Simulation summary

TaMoS2Se2 (space group P-6m2) by PBE+D3(BJ) (remark: doubtful) => density of states within about 0.4 eV of the Fermi energy 0.397 states/eV per atom
GeSi2O6 (space group C2), neutral Cu interstitial, 36-atom cell, from the pure elements by DFT-r2SCAN => formation enthalpy 3.44 eV
SnGe2SeTe2 (space group P3m1, no. 156), Ge_Se×, 24-atom simulation cell, with respect to the elemental phases by vdW-DF-C09 (remark: doubtful: it includes the strain energy of another functional's geometry) => formation enthalpy 1.60 eV
Cs2PtI6 (space group Fm-3m, no. 225), V_Cs×, 36-atom simulation cell, with respect to the elemental phases by MACE-MPA-0 (machine-learned potential) => formation enthalpy 3.42 eV
Sb2Se2Te (space group R3m, no. 160) by PBE+D3(BJ) => atomic volume 27.7 Å³ per atom [experimental value: volume 28.79 Å³/atom (diffraction)]
MnP-type WP (space group Pnma) by SevenNet-0 (machine-learned potential) => atomic volume 14.7 Å³ per atom [experimental value: volume 14.39 Å³/atom (diffraction)]
B2NP (space group Cm), neutral B vacancy (site 2 of 6), 24-atom cell, from the pure elements by PET-OMat-S (machine-learned potential) => formation enthalpy 1.88 eV
ordered Ge1.5Si1.5N4 (space group Pm, no. 6), V_Ge× (site 3 of 3), 28-atom host supercell by DFT-PBEsol => mean radial displacement of the defect's first coordination shell (positive outward) 0.016 Å, largest host-atom relaxation distance 0.164 Å
TiO2 (space group P3221) by DFT-PBEsol => ΔE_f -3.03 eV/atom [experimental value: TiO2 (rutile, P42/mnm): formation enthalpy -944 kJ/mol (298 K)]
Ta2NbGe6 (space group C222, no. 21) by DFT-PBE => length of lattice vector a 5.006 Å, unit-cell parameter b 8.672 Å, length of lattice vector c 6.809 Å
Al2Cu (space group P-3m1, no. 164), Si_Al, substitution level 1/18 by PBE+D3(BJ) => density of states within about 0.4 eV of the Fermi energy 0.271 states/eV per atom
TaS2, free-standing 2D crystal by DFT (LDA) => density of states within about 0.4 eV of the Fermi energy 0.438 states/eV per atom
ordered Bi2Se0.5S2.5 (space group Pm, no. 6), free-standing 2D crystal, 2-layer slab by HSE06@PBE => calculated VBM–CBM gap 1.10 eV
In2GaN3 (space group P3m1, no. 156), V_In× (site 3 of 4), 36-atom host supercell by DFT-PBEsol => calculated ε(lowest unoccupied) − ε(highest occupied) 0.000 eV
LiNbO3-type MgTiO3 (space group R3c) by DFT-PBEsol => atomic volume 10.2 Å³ per atom [experimental value: MgTiO3 (R-3): volume 10.26 Å³/atom (diffraction)]
zinc-blende GaAs (space group F-43m, no. 216), V_Ga×, supercell size: 32 atoms, chemical potential limit: Ga-rich by SevenNet-l3i5+D3(BJ) (machine-learned potential) => formation enthalpy 2.12 eV